Computed values

According to r²SCAN, LiClO2 (lithium chlorite) in P42/ncm has a volume per atom of 14 A^3/atom. In experiments on it, the volume is 14.35 Å³/atom (293 K, diffraction). According to r²SCAN+rVV10, Pd2FeRb2Se4 in Fmmm has a largest atomic magnetic moment of 2.16 Bohr magnetons, a magnetisation μ0M of 0.00 T and a magnetic energy difference ΔE = E_other − EFM (lowest-energy other order) of -22 meV per magnetic atom. At the r²SCAN+U+rVV10 level, VCrI2Br2 in C2/c shows a total magnetic moment per atom of 0.0 μB/atom. At the PBE0 level, WScGdO6 in P321 shows a total magnetic moment per atom of 0.8 μB/atom. According to r²SCAN, OsUSi in Pnma has a volume per atom of 18 A^3/atom. According to r²SCAN+rVV10, AlFr3Cl6 in C2/c has a formation energy of -2.2 eV atom⁻¹. According to r²SCAN+rVV10, Au3La3As4 in I-43d has a total magnetic moment per atom of 0.0 μB/atom. According to HSEsol, Ca2YInS4 in C2/m has a formation energy of -1.9 eV atom⁻¹. At the r²SCAN level, TcSc2O5 in C2/m shows a volume per atom of 12 A^3/atom. At the HSE level, ScCa4SbSe4 in I4/m shows a calculated band gap of 1.4 eV. At the r²SCAN level, U3ON2 in C2/m shows a formation energy of -1.9 eV atom⁻¹. According to HSEsol, NaCs2P7 in Cm has a formation energy of -0.4 eV atom⁻¹. At the r²SCAN level, Li2PaAs2 in P-3m1 shows a density of 6.10 g/cc and an E_coh of 4.07 eV atom⁻¹. At the r²SCAN+rVV10 level, ThBaAs2 in R-3m shows a density of 6.81 g/cc, a ΔE vs. competing phases of -86 meV atom⁻¹ and an E_coh of 5.26 eV atom⁻¹. At the r²SCAN level, HfCrP in Pnma shows a largest atomic magnetic moment of 2.40 Bohr magnetons, a magnetisation μ0M of 0.00 T, a magnitude of the spin polarization at the Fermi level of 0.0 % and a magnetic energy difference ΔE = E_other − EFM (lowest-energy other order) of -170 meV per magnetic atom. According to r²SCAN, NbRbOF4 in C2 has a volume per atom of 16 A^3/atom. At the HSE level, CsAuCl2 in R-3m shows a calculated minimum direct energy gap of 4.33 eV. According to G0W0 from r²SCAN, Cs2Se (cesium selenide) in Pbca (start: r²SCAN) has a lowest direct QP gap from one-shot GW starting from r2SCAN of 3.55 eV and a r2SCAN-based G0W0 direct–fundamental gap difference of 0.08 eV. At the r²SCAN level, Cs2KOsO6 in Fmm2 shows a magnetisation μ0M of 0.00 T. At the r²SCAN level, Li3BeO5P in P21 shows a formation energy of -2.6 eV atom⁻¹. According to r²SCAN, Cs2AgF6 in I4/mmm has a volume per atom of 21 A^3/atom. According to r²SCAN, KBaNbO4 in P-3m1 (no spin) has a density of 4.08 g/cc and an E_coh of 5.78 eV atom⁻¹. At the r²SCAN level, Li2CuAu3Sn2 in P3m1 shows a volume per atom of 18 A^3/atom. According to GGA-PBE, K2TaWO6 in Fm-3m has a density of 7.04 g/cc, a ΔE vs. competing phases of 30 meV atom⁻¹, an E_coh of 6.08 eV atom⁻¹ and a density of states at the Fermi level of 0.17 per eV per atom. According to r²SCAN, Be2BPN4 in I-4 has a density of 3.33 g/cc, a ΔE vs. competing phases of 30 meV atom⁻¹ and an E_coh of 5.73 eV atom⁻¹. According to r²SCAN, MgNaH2 in P4/mmm has a density of 1.48 g/cc, a ΔE vs. competing phases of 139 meV atom⁻¹ and an E_coh of 1.98 eV atom⁻¹. According to r²SCANh, HfLuSbO6 in P2 has a calculated band gap of 4.6 eV. According to r²SCAN, RbScSe2O6 in P63mc has a density of 3.81 g/cc, a ΔE vs. competing phases of -55 meV atom⁻¹ and an E_coh of 4.58 eV atom⁻¹. At the r²SCAN level, ordered W0.25Mo0.75O3 in Cm shows a calculated band gap of 2.1 eV. According to r²SCAN+U, TiSiO4 in I41/amd has a calculated minimum direct energy gap of 3.25 eV. At the r²SCAN level, Ba2NF in I41/amd shows a volume per atom of 23 A^3/atom. According to r²SCAN, NbPbS3 in Pma2 has a total magnetic moment per atom of 0.0 μB/atom.